Q: What does DFT-r2SCAN give for Y2AsO [Pmmn]?
A: The volume per atom is 21.0 Å³ per atom.

In the lab, As2Te3 (C2/m) shows a volume of 28.45 Å³/atom (diffraction).
Task: estimate the r2SCAN+rVV10 result for diarsenic tritelluride (As2Te3) [Pnma].
Answer: volume per atom 32.4 Å³ per atom

Q: What does r2SCAN+rVV10 give for Mo9NiSi6 [I-42m]?
A: The volume per atom is 13.8 Å³ per atom.

Experiment gives Ca2Sb2O7 (Fd-3m) a volume of 12.27 Å³/atom (diffraction).
Q: What does DFT-r2SCAN give for Ca2Sb2O7 [Imma]?
A: The volume per atom is 12.7 Å³ per atom.